First-principles data

Q: What does SevenNet-l3i5 (machine-learned potential) give for trigonal ScInGa₂O₆ (No. 164)?
A: The bulk modulus is 171 GPa.

Q: What does GGA-PBEsol give for Co2PtNi (Cmmm)?
A: The net magnetic moment is 1.11 μB per atom.

Q: What does GFN1-xTB (tight binding) give for trigonal W₂SSe₃ (No. 164) (P-3m1 order with 5% unlike pairs)?
A: The energy relative to the P-3m1 order with 20% unlike pairs is 2.894 meV/atom.

Task: estimate the GGA-PBE result for trigonal SiO₂ (No. 154) (at 9 GPa).
Answer: volume 11.2 Å³ per atom
Measurements on SiO2 (P3221) at ambient pressure find a volume of 12.55 Å³/atom (diffraction).

Q: What does PET-OMat-S (machine-learned potential) give for rhombohedral PbCdTe₂ (No. 166) (-0.5% biaxial strain in the (0001) plane)?
A: The energy relative to the unstrained cell is 0.307 meV/atom and the mean in-plane stress, positive in tension is -0.290 GPa.

Q: What does PBE+U give for K2V3O8 (P4bm)?
A: The net magnetic moment is 0.08 μB per atom.

Q: What does CHGNet 0.3.0 (machine-learned potential) give for orthorhombic HfVO₄ (No. 65) (+3% biaxial strain in the (001) plane)?
A: The volume is 11.9 Å³ per atom.

Task: estimate the rev-vdW-DF2 result for monoclinic Ge₈SSe₇ (No. 6) (+1.2% biaxial strain in the (001) plane).
Answer: volume 23.7 Å³ per atom

Task: estimate the GGA-PBEsol result for orthorhombic Pb₂GeSi (No. 21) (on the lattice of Sn2GeSi).
Answer: mean distance to the nearest neighbour 2.780 Å and mean distance from the Pb site to its 6 nearest neighbours 2.868 Å

Task: estimate the HSE result for TiO2 (C2/c).
Answer: calculated band gap 5.23 eV
Experimentally, TiO2 (phase not stated) has a band gap of 3.05 eV (above 800 K).

Q: What does GGA-PBE give for orthorhombic HGaO₂ (No. 58)?
A: The volume is 8.0 Å³ per atom.
When HGaO2 (Pnma) is measured, the volume is 8.21 Å³/atom (303 K, diffraction).

Task: estimate the SevenNet-l3i5 (machine-learned potential) result for A-Gd₂O₃ (-1% biaxial strain in the (0001) plane).
Answer: energy relative to the unstrained cell 2.376 meV/atom and mean in-plane stress, positive in tension -2.672 GPa

Task: estimate the GGA-PBE result for cubic CsGeBr₃.
Answer: hole mass (harmonic mean over directions) 0.077 m_e

Task: estimate the r²SCAN result for trigonal HfSi₂C₃ (No. 156).
Answer: mean electron effective mass 0.86 electron masses

Task: estimate the GFN1-xTB (tight binding) result for trigonal GaAlAs₂ (No. 156).
Answer: energy relative to the Cm structure -5.01 meV/atom

Q: What does HSEsol give for wurtzite ZnO (P63mc) (-1.2% uniaxial strain along [0001])?
A: The calculated band gap is 2.34 eV.
As measured, unstrained ZnO (P63mc) has a band gap of 3.2 eV (bulk).

Task: estimate the HSE06@PBE result for an isolated sheet of WMoSe₃Te.
Answer: calculated smallest direct gap 1.810 eV

Q: What does r²SCAN give for orthorhombic BaSrTiZrO₆ (No. 47)?
A: The mean electron effective mass is 0.66 electron masses.

Q: What does CHGNet 0.3.0 (machine-learned potential) give for CsCl-type MgPd (No. 221)?
A: The volume is 16.2 Å³ per atom.
Experiment gives it a volume of 15.19 Å³/atom (diffraction).

Task: estimate the GGA-PBEsol result for orthorhombic TaTiRu₂Rh₂Co₂ (No. 47) (-2.4% biaxial strain in the (001) plane).
Answer: longest distance from Ta to its first shell of neighbours 2.688 Å and strain normal to the (001) plane 2.706 %

Task: estimate the GGA-PBE result for 4H-ZnSe (remark: doubtful).
Answer: mean electronic relative permittivity 7.292 and long-wavelength refractive index (mean over directions) 2.700
In experiments on ZnSe (cubic, F-43m), the electronic permittivity is 5.9. In experiments on ZnSe (phase not stated), the refractive index is 2.39 (single crystal, at 10600 nm, cubic).

Task: estimate the GGA-PBE result for Al (P6/mmm).
Answer: volume 17.2 Å³ per atom
As measured, Al (Fm-3m) has a volume of 16.60 Å³/atom (diffraction).

Task: estimate the r²SCAN result for hexagonal CuH (No. 186) (+1% biaxial strain in the (10-10) plane).
Answer: calculated band gap 0.71 eV

Task: estimate the MACE-MPA-0+D3(BJ) (machine-learned potential) result for hexagonal MgAl₂SiO₆ (No. 187).
Answer: formation energy -2.72 eV per atom